monoclinic Ca₂HfSnO₆ in C2/m, no. 12, in the Sr₂HfSnO₆ lattice by hybrid DFT (HSE06) => computed band gap Eg 5.33 eV
hexagonal AgYAl in P6₃/mmc, no. 194 by WC => computed band gap Eg 0.00 eV
monoclinic ordered GaP₀.₆As₀.₄ in C2, no. 5 by DD-RSH-CAM => computed band gap Eg 2.12 eV; vs measured: GaP0.6As0.4 (alloy, F-43m): band gap 2.1 eV (300 K)
rhombohedral PrNiO₃ in R-3c, no. 167 by MS1 => computed band gap Eg 0.00 eV
monoclinic K₂YBiS₄ in P2/m, no. 10, +1.5% axial strain in the [100] direction by DFT (PBEsol) => computed band gap Eg 2.14 eV
rhombohedral ordered PbS₀.₂₅Se₀.₅Te₀.₂₅ in R3m, no. 160, (11-20) biaxial strain, ε∥ = +3%, ε⊥ = 0 by r2SCAN+SOC => computed band gap Eg 0.39 eV
monoclinic Zn₆Te₅S in Cm, no. 8, +2% isotropic strain within the (001) plane by HSE06+D3(BJ) => computed band gap Eg 1.17 eV
monoclinic calcium indate (CaIn₂O₄) in P2₁/m, no. 11 by r2SCAN+D4 => computed band gap Eg 2.61 eV; vs measured: CaIn2O4 (Pnma): band gap 3.2 eV (powder, approximate, RuO2-loaded photocatalyst)